Simulation summary

## KCuHF6 (P1)
HSE06 results
calculated least direct gap: 2.84 eV

## MnGeF6 (R-3)
HSE06 results
calculated least direct gap: 5.21 eV

## FrAgCl2 (Cmcm)
HSE06 results
calculated least direct gap: 4.02 eV
calculated band gap with spin-orbit coupling: 3.66 eV
calculated least direct gap with spin-orbit coupling: 3.96 eV

## Cu2HgSnSe2S2 (C2)
HSE06 results
calculated least direct gap: 0.51 eV
calculated band gap with spin-orbit coupling: 0.48 eV
calculated least direct gap with spin-orbit coupling: 0.48 eV

## thallium indium disulfide (TlInS2) (R-3m)
HSE06 results
calculated least direct gap: 1.87 eV
calculated band gap with spin-orbit coupling: 1.21 eV
calculated least direct gap with spin-orbit coupling: 1.80 eV
experimental value: TlInS2 (C2/c): band gap = 2.2 eV (indirect); TlInS2 (monoclinic layered, C2/c): smallest direct gap = 2.28 eV (300 K, optical measurements)

## C14H12Cl2N2O2Os (C2/c)
HSE06 results
calculated least direct gap: 3.22 eV
calculated band gap with spin-orbit coupling: 3.08 eV
calculated least direct gap with spin-orbit coupling: 3.09 eV

## Li3Fe2GaO6 (P-3m1)
r²SCAN+U results
calculated least direct gap: 2.01 eV

## Zr3Ni3As4 (I-43d)
HSE06 results
calculated least direct gap: 1.26 eV
calculated band gap with spin-orbit coupling: 1.08 eV

## K6OBr4 (R-3c)
r²SCAN+rVV10 results
calculated least direct gap: 2.16 eV

## InCrF6 (R-3)
r²SCAN+U results
calculated least direct gap: 3.53 eV

## Cs2RbWF6 (Fm-3m)
r²SCAN+U results
calculated least direct gap: 3.24 eV
calculated band gap with spin-orbit coupling: 2.98 eV

## calcium metavanadate (CaV2O6) (C222)
HSE06 results
calculated least direct gap: 4.07 eV
calculated band gap with spin-orbit coupling: 4.07 eV